WNbS₃Se, atomically thin sheet, uniaxially strained in-plane by +0.75%, normal to a shortest lattice vector by PBE (remark: doubtful) → vacuum work function 5.82 eV
CsCl-type AuZn by MS2 → atomic volume 15.3 Å3/atom; vs measured: volume 15.48 Å³/atom (diffraction)
Ga₃Al₄P₄As₃ (R3m, #160) by GFN1-xTB (tight binding) → bulk modulus K 66 GPa
CsNiP₃O₉ (R3, #146) by optB86b-vdW+U (remark: doubtful) → electron effective mass 5.19 mₑ